{"compound": "BaSb", "space_group": "P-6m2", "method": "derived from the RPA on formation and cohesion (on PBEsol's orbitals)", "compound E_f per Ba atom (RPA) [eV]": -2.28}
{"compound": "AgZnF3", "space_group": "Pm-3m", "method": "HSE06", "computed energy gap [eV]": 3.8}
{"compound": "LaNi5P3", "space_group": "Cmcm", "method": "PBE", "cell volume per atom [Å³ per atom]": 14, "measured": "volume = 13.62 Å³/atom (diffraction)"}
{"compound": "AgMnO2", "space_group": "C2/m", "method": "r2SCAN+U", "magnetic moment [μ_B/atom]": 0.8}